Computed values

Q: What does hybrid DFT (HSE06) give for monoclinic SrW₂O₆(010) surface [#12] (film thickness 8.8 Å)?
A: The calculated smallest valence-to-conduction band gap at the same k-point is 3.012 eV.

Q: What does DFT-LDA give for tetragonal Cs₃Ag₂Cl₃Br₂(100) surface [#139] (film thickness 5.1 Å)?
A: The calculated smallest valence-to-conduction band gap at the same k-point is 2.859 eV.

Q: What does AM05 give for rhombohedral MgCd₃S₂Se₂(112̄0) surface [#160] (film thickness 6.3 Å)?
A: The calculated smallest valence-to-conduction band gap at the same k-point is 2.088 eV.

Task: estimate the HSEsol result for orthorhombic Ag₃BrI₂ [#44].
Answer: calculated smallest valence-to-conduction band gap at the same k-point 2.275 eV and directionally averaged hole effective mass (harmonic mean) 0.546 m_0

Q: What does hybrid DFT (HSE06) give for orthorhombic Rb₂NiAs₂(100) surface [#63] (film thickness 6.8 Å)?
A: The calculated smallest valence-to-conduction band gap at the same k-point is 1.185 eV.

Q: What does r2SCAN+D3(BJ) give for an isolated sheet of monoclinic ZrSn₂SSe₅ [#8] (layer number N = 1)?
A: The calculated smallest valence-to-conduction band gap at the same k-point is 1.113 eV.

Q: What does hybrid DFT (HSE06) give for Cd5S3Se2 [Immm]?
A: The calculated smallest valence-to-conduction band gap at the same k-point is 0.891 eV.

Q: What does hybrid DFT (HSE06) give for the (10-11) surface of SrBi2O6 [P63/mcm] (6.6 Å film)?
A: The calculated smallest valence-to-conduction band gap at the same k-point is 2.532 eV.

Q: What does hybrid DFT (HSE06) give for the (001) surface of ScSbTe [Pnma] (14.5 Å film)?
A: The calculated smallest valence-to-conduction band gap at the same k-point is 0.722 eV.

Task: estimate the HISS+SOC result for the (11-20) surface of Cs5CuBi2 [R-3m] (12.9 Å film).
Answer: calculated smallest valence-to-conduction band gap at the same k-point 0.317 eV

Task: estimate the DFT (r2SCAN) result for the (010) surface of Ga2NP [Cm] (8.8 Å film) (remark: doubtful: the cell isn't fully relaxed).
Answer: calculated smallest valence-to-conduction band gap at the same k-point 0.881 eV

Task: estimate the EV93 result for rhombohedral ZnSnSbBi(112̄0) surface [#160] (film thickness 4.5 Å).
Answer: calculated smallest valence-to-conduction band gap at the same k-point 0.885 eV

Task: estimate the r2SCAN+rVV10 result for an isolated sheet of triclinic CaSb₂F₁₂ [#2] (layer number N = 1).
Answer: calculated smallest valence-to-conduction band gap at the same k-point 6.256 eV

Q: What does r2SCAN+rVV10 give for an isolated sheet of monoclinic ZrSnS₃Se [#8] (layer number N = 1)?
A: The calculated smallest valence-to-conduction band gap at the same k-point is 1.182 eV.

Q: What does DFT (r2SCAN) give for cubic Se(111) surface [#221] (film thickness 9.7 Å) (remark: doubtful: the gap is so narrow that the bands may be crossed or inverted)?
A: The calculated smallest valence-to-conduction band gap at the same k-point is 0.805 eV.
As measured, bulk Se (P3221) has a smallest direct gap of 1.95 eV (at an unstated temperature).

Q: What does hybrid DFT (HSE06) give for tetragonal Ba₂Ca₂SbBiS(100) surface [#107] (film thickness 10.4 Å)?
A: The calculated smallest valence-to-conduction band gap at the same k-point is 1.316 eV.

Task: estimate the hybrid DFT (HSE06) result for the (100) surface of YBiSe [P4/nmm] (4.2 Å film).
Answer: calculated smallest valence-to-conduction band gap at the same k-point 1.576 eV

Q: What does HISS give for monoclinic Pb₆S₂SeTe₃(010) surface [#12] (film thickness 6.6 Å)?
A: The calculated smallest valence-to-conduction band gap at the same k-point is 0.574 eV.

Q: What does hybrid DFT (HSE06) give for monoclinic GaAlTe₃(010) surface [#9] (film thickness 12.6 Å)?
A: The calculated smallest valence-to-conduction band gap at the same k-point is 1.711 eV.

Q: What does DFT (r2SCAN) give for the (100) surface of Ga5As3Sb2 [I-4m2] (8.3 Å film)?
A: The calculated smallest valence-to-conduction band gap at the same k-point is 0.822 eV.
When GaAs0.6Sb0.4 (alloy, F-43m) is measured, the band gap is 0.95 eV (298 K, E0 transition; flash-evaporated films and bulk samples, optical measurement).

Q: What does HSE03 give for trigonal InGa₃N₂As₂(112̄0) surface [#156] (film thickness 5.4 Å)?
A: The calculated smallest valence-to-conduction band gap at the same k-point is 1.330 eV.

Task: estimate the hybrid DFT (HSE06) result for orthorhombic Ca₂PN₃ [#64].
Answer: calculated smallest valence-to-conduction band gap at the same k-point 3.927 eV

Task: estimate the hybrid DFT (HSE06) result for the (110) surface of Ca2Ta2O7 [C2/m] (16.3 Å film).
Answer: calculated smallest valence-to-conduction band gap at the same k-point 5.700 eV

Task: estimate the BEEF-vdW result for orthorhombic SrZnO₂(100) surface [#62] (film thickness 14.5 Å) (remark: doubtful: the cells may differ in a second way, such as a distortion that only some of them made, so their differences needn't come from the stated change).
Answer: calculated smallest valence-to-conduction band gap at the same k-point 1.064 eV
Experiment gives SrZnO2 (Pnma) a band gap of 3.95 eV (nanostructure, optical absorption edge).

Q: What does DFT (r2SCAN) give for an isolated sheet of monoclinic HfPt₃S₈ [#12] (layer number N = 1)?
A: The calculated smallest valence-to-conduction band gap at the same k-point is 1.336 eV.

Q: What does N12-SX give for an isolated sheet of monoclinic HfTe₅ [#8] (N = 3 layers)?
A: The calculated smallest valence-to-conduction band gap at the same k-point is 0.755 eV.
When bulk HfTe5 (Cmcm) is measured, the band gap is 0.01 eV (single crystal, 4.2 K, magneto-infrared Landau level spectroscopy).

Q: What does DFT-LDA give for trigonal NaLiZnTe₂ [#156]?
A: The calculated smallest valence-to-conduction band gap at the same k-point is 0.711 eV.

Q: What does DFT-LDA give for Rb2AgAuH6 [I4/mmm]?
A: The calculated smallest valence-to-conduction band gap at the same k-point is 2.270 eV.

Q: What does DFT-LDA give for tetragonal Ca₄ZnO₅(110) surface [#79] (film thickness 10.4 Å)?
A: The calculated smallest valence-to-conduction band gap at the same k-point is 2.383 eV.

Q: What does hybrid DFT (HSE06) give for orthorhombic Cs₃NaTe₄(010) surface [#71] (film thickness 6.5 Å)?
A: The calculated smallest valence-to-conduction band gap at the same k-point is 1.830 eV.

Q: What does WC give for the (110) surface of KF [Pm-3m] (13.5 Å film) (remark: doubtful: the pseudopotential, basis or grid may have caused an error)?
A: The calculated smallest valence-to-conduction band gap at the same k-point is 5.785 eV.
When bulk KF (rocksalt, Fm-3m) is measured, the band gap is 10.7 eV.

Task: estimate the r2SCAN+rVV10 result for an isolated sheet of hexagonal AlB₂N₃ [#193] (N = 2 layers).
Answer: calculated smallest valence-to-conduction band gap at the same k-point 3.965 eV